crystal & symmetry & functional & remark & result & expt. \\
\hline
wurtzite CdS & P63mc & SevenNet-l3i5 (machine-learned potential) & without LO-TO splitting & top optical phonon 273 cm⁻¹ & CdS (F-43m): highest zone-centre phonon 246 cm⁻¹ (film, 4.1 nm, 100 K, in situ resonant Raman) \\
bismuth pentafluoride & No. 194 & r²SCAN & - & mean electron mass 0.70 electron masses & - \\
RhCo & No. 187 & PBE & - & energy of formation 0.0 eV per atom & - \\
TaSbO5 & I4mm & HSE06@PBE & - & calculated band gap 3.6 eV & - \\